Computed values

DFT (r2SCAN) gives Au$_{2}$In$_{3}$Zn (Pn$\bar{3}$m) (in the Au$_{2}$Al$_{3}$Zn lattice) an average nearest-neighbor distance ⟨d$_{NN}$⟩ of 2.605 Å and an avg. NN distance at the In site (4 neighbors) of 2.605 Å.
DFT (r2SCAN) gives GePdTi (Pnma) a unit-cell parameter a of 6.401 Å, a b of 3.846 Å, a unit cell dimension c of 7.555 Å, a crystallographic density D$_{x}$ of 8.105 g cm⁻³, an average nearest-neighbor distance ⟨d$_{NN}$⟩ of 2.524 Å and a distance from germanium to the closest atom in its first coordination shell of 2.458 Å. Experiment gives GePdTi (Pnma) a = 6.371, b = 3.857, c = 7.537 Å (X-ray diffraction, on the paper's own axes).